compound & space group & system & method & volume [Å³/atom] & measured \\
\hline
kesterite Cu2ZnGeS4 & - & - & MACE-MPA-0+D3(BJ) (machine-learned potential) & 18 & - \\
Au2MnGeS4 & I-4 & - & PBEsol & 21 & - \\
Sr4As2N & I4/mmm & - & PBEsol & 27 & - \\
In6N5As & P31m & - & GFN1-xTB (tight binding) & 18 & - \\
Cs2MoOBr5 & I4mm & - & HSE06 & 36 & - \\
FeCo4Ga3 & P4/mmm & - & PBEsol & 11 & - \\
cadmium tin selenide CdSn2Se3 & P-3m1 & - & SCAN+rVV10 & 26 & - \\
BaInBO3F2 & P63/m & - & r²SCAN & 13 & - \\
Mg-Y-Al compound Mg3Y4Al & P4/mmm & - & HISS & 27 & - \\
smithsonite (ZnCO3) & R-3c & pressurized to 1.5 GPa & r²SCAN & 9 & ZnCO3 (R-3c) at ambient pressure: volume 9.39 Å³/atom (diffraction) \\
AgAuBr2Cl2 & P-1 & - & r2SCAN+D3(BJ) & 26 & - \\
titanium zirconium vanadium selenide TiZrVSe6 & R3 & - & r2SCAN+rVV10 & 23 & - \\
cobalt ruthenium silicide Co2RuSi2 & Fmmm & - & MACE-MPA-0 (machine-learned potential) & 12 & - \\
BeMg3S2Se2 & R3m & - & r²SCAN & 22 & - \\
CdZn6Te7 & R3m & - & Stillinger-Weber (force field) & 29 & - \\
Y2C3N6 & C2/m & - & PBEsol & 12 & - \\
ordered Mg0.5Zn0.5S0.5Se0.5 & P-4m2 & (001) in-plane biaxial strain of +3% & PBEsol & 23 & - \\
NbMo5 & Cmmm & - & PET-OMat-S (machine-learned potential) & 16 & - \\
ordered Zn0.5Hg0.5S0.5Se0.5 & Cc & - & HSE06 & 24 & - \\
rock-salt SnTe & Fm-3m & -1.5% uniaxial strain along [001] & vdW-DF3-opt1 & 31 & unstrained SnTe (Fm-3m): volume 31.11 Å³/atom (diffraction) \\
ZnO & I4cm & -4.5% biaxial strain in the (110) plane & PBEsol & 13 & unstrained ZnO (P63mc): volume 11.80 Å³/atom (diffraction) \\
ordered In0.25Al0.75Sb & Pmm2 & -1.6% uniaxial strain parallel to [100] & PBEsol+D3 & 30 & - \\
Zr-W compound Zr3W & Immm & - & PBEsol & 20 & - \\
Ta-Cu compound TaCu3 & P4/mmm & - & r²SCAN & 13 & - \\
Na2InYIBr5 & P1 & - & LDA & 32 & - \\
titanium gallium carbide Ti2GaC & R3m & - & HSE12s & 13 & - \\
ordered InSn0.5Ge0.5Se2 & P2/m & - & HISS+SOC & 25 & - \\
ZnHgTeSe & Cm & - & PBEsol & 28 & - \\
Sc2HfIn3 & P4/mmm & - & HISS & 22 & - \\
B2NP & P3m1 & - & optB88-vdW & 9 & - \\
YLu2F3Br6 & C2/m & -0.5% uniaxial strain along [001] & optB88-vdW & 28 & - \\
Sc2SiSe & P4/mmm & - & MS-B86bl & 21 & - \\